Simulation summary

[vdW-DF3-opt2] cubic perovskite RbCaF3: atomic volume = 18 Å³ per atom [measured: volume = 17.56 Å³/atom (diffraction)]
[r2SCAN+D3] alpha-Sc: atomic volume = 24 Å³ per atom [measured: volume = 24.97 Å³/atom (diffraction)]
[r2SCAN+U] beta-tungsten oxide (W10O29): atomic volume = 14 Å³ per atom [measured: volume = 13.67 Å³/atom (diffraction)]
[PBE0] Ruddlesden-Popper Sr2TiO4 (space group I4/mmm): atomic volume = 13 Å³ per atom [measured: volume = 13.58 Å³/atom (diffraction)]
[revTPSS] Hg3Se2Br2 (space group C2/m): atomic volume = 30 Å³ per atom [measured: volume = 28.79 Å³/atom (diffraction)]
[r2SCANh] Tl2BiP2S7 (space group C2/c): atomic volume = 27 Å³ per atom [measured: volume = 25.30 Å³/atom (175 K, diffraction)]
[r2SCANh] hcp Mg (space group P63/mmc): atomic volume = 23 Å³ per atom [measured: volume = 23.24 Å³/atom (diffraction)]
[PBE+D3] B2 LaMg (space group Pm-3m): atomic volume = 30 Å³ per atom [measured: volume = 31.05 Å³/atom (diffraction)]